Measurements on IrNbGe (Pnma) find a volume of 15.52 Å³/atom (diffraction). Calculations on half-Heusler IrNbGe [F-43m, no. 216] with PBE0+SOC yield an atomic volume of 18 A^3/atom.
With hybrid DFT (HSE06), we obtain for orthorhombic ordered In0.25Ga0.75As [Pmm2, no. 25] ((010) plane strained biaxially by +1%) an atomic volume of 25 A^3/atom.
With DFT (PBEsol), we obtain for tetragonal RhLaP [I4_1md, no. 109] an atomic volume of 20 A^3/atom.
Calculations on orthorhombic GaIn2BAs4 [Pmm2, no. 25] with MS1 (remark: doubtful: the cell isn't fully relaxed) yield an atomic volume of 23 A^3/atom.
In experiments on Sn (I41/amd), the volume is 27.05 Å³/atom (diffraction). With DFT (LDA), we obtain for monoclinic Sn [C2/m, no. 12] an atomic volume of 34 A^3/atom.
Measurements on Mn4N (Pm-3m) at ambient pressure find a volume of 11.57 Å³/atom (diffraction). Calculations on antiperovskite Mn4N [Pm-3m] (at 3 GPa) with hybrid DFT (HSE06) yield an atomic volume of 13 A^3/atom.
Calculations on orthorhombic NiLa2Sb [Amm2, no. 38] with hybrid DFT (HSE06) yield an atomic volume of 28 A^3/atom.
Calculations on tetragonal Ag2Mg2Ba [I4/mmm, no. 139] with DFT (LDA) yield an atomic volume of 24 A^3/atom.
With MS-B86bl, we obtain for trigonal ZnRbSbCl6 [P312, no. 149] an atomic volume of 34 A^3/atom.
Experiment gives unstrained SiC (51-layer polytype, R3m) a volume of 10.34 Å³/atom (diffraction). Calculations on SiC [I212121] (-0.5% biaxial strain in the (001) plane) with DFT (r2SCAN) yield an atomic volume of 11 A^3/atom.
With CHGNet 0.3.0 (machine-learned potential), we obtain for FeNi2Te4 [C2/m] an atomic volume of 20 A^3/atom.
With DFT (r2SCAN), we obtain for tetragonal MgBa2S2Cl2 [I4/mmm, no. 139] an atomic volume of 28 A^3/atom.